Crystal  Space group  Case  Functional  Result  observed
Ge₂SSe  Pmn2₁, orthorhombic  +2.4% (010) biaxial strain, out-of-plane dimension fixed  LDA  calculated lowest direct bandgap 0.865 eV  unstrained Ge2SSe (alloy, Pnma): smallest direct gap = 1.38 eV (polarised absorption and photoreflectance)
TaRu  R3̄m, rhombohedral  -  PET-MAD-S 1.6 (machine-learned potential)  atomic volume 16 Å³/atom  TaRu (P4/mmm): volume = 15.96 Å³/atom (diffraction)
Pb₂Mn₂Te₅  P3̄m1, trigonal  -  rVV10  magnetic moment 0.9 Bohr magnetons per atom  -
Bi₂FeAlO₆  R3, rhombohedral  uniaxially strained by +2% along [0001]  LDA+U  electron effective mass m* 2.80 m_e  -
MgZnO₂  P3m1, trigonal  under biaxial strain of -1% in the (101̄0) plane  rigid-ion Morse (force field)  atomic volume 12 Å³/atom  -
AgI  F-43m  started as I-4m2  HSE06  calculated lowest direct bandgap 2.050 eV  band gap = 2.8 eV (zincblende)
Sn₃Ge₄Si₃  R3m, rhombohedral  +1.8% shear deformation between [11̄00] and [0001]  GFN1-xTB (tight binding)  total energy per atom referenced to zero strain 0.570 meV/atom; τ_shear 0.388 GPa  -
MoGeSi  I4mm, tetragonal  uniaxially strained by +4.5% along [110]  PET-OMAD-S (machine-learned potential)  atomic volume 14 Å³/atom  -